Computed values

Within rev-vdW-DF2, SbB2N3 in C2/m is found to have a cell volume per atom of 12.5 Å3/atom.

Within r²SCAN, NiIn2O4 in I4/mmm is found to have a magnetization M of 0.24 μ_B/atom.

Within PBEsol, tetragonal Al2Ga5InN8 in I-4m2 ((001)-plane biaxial strain: +0.5%) is found to have an orientationally averaged effective hole mass (harmonic average) of 0.423 m_e, an E(ε) − E(0) of 0.400 meV atom⁻¹ and a direction-averaged in-plane stress σ_ip (positive for tension) of 1.186 GPa.

pyrochlore TaAgO3 in Fd-3m was studied in MACE-MPA-0 (machine-learned potential), where its ΔH_f equals -2.14 eV atom⁻¹.

La2ScAlO6 in Fm-3m was studied in PBEsol, where its cell volume per atom equals 11.8 Å3/atom.

Within PBE, FeWSn2 in P21 is found to have a cell volume per atom of 18.2 Å3/atom.

MgZnSeTe in Pmm2 was studied in PET-OMat-S (machine-learned potential), where its lowest zone-center optical phonon frequency (negative if imaginary) equals 57.39 cm^-1.

Within SevenNet-0 (machine-learned potential), Ti4CN3 in Cmmm is found to have a cell volume per atom of 9.7 Å3/atom.

BiFe2AlO6 in R3 (-4.5% biaxial strain in the (0001) plane, other dimensions held) was studied in PBE, where its largest on-site spin moment equals 3.339 μ_B, its E(ε) − E(0) equals 60.55 meV atom⁻¹ and its direction-averaged in-plane stress σ_ip (positive for tension) equals -20.94 GPa.

Experiment gives Sn5Cu6 (C2/c) a volume of 17.78 Å³/atom (diffraction). monoclinic Sn5Cu6 in C2/c was studied in MACE-MPA-0 (machine-learned potential), where its cell volume per atom equals 18.3 Å3/atom.

Within MACE-MPA-0 (machine-learned potential), stannite copper manganese tin sulfide (uniaxial strain ε = -1.5% along [100]) is found to have an E(ε) − E(0) of 0.447 meV atom⁻¹ and a uniaxial stress σ (positive in tension) of -0.452 GPa.

K2NiO2 in I4/mmm (-3% biaxial strain in the (001) plane) was studied in HSE06, where its calculated bandgap equals 3.48 eV.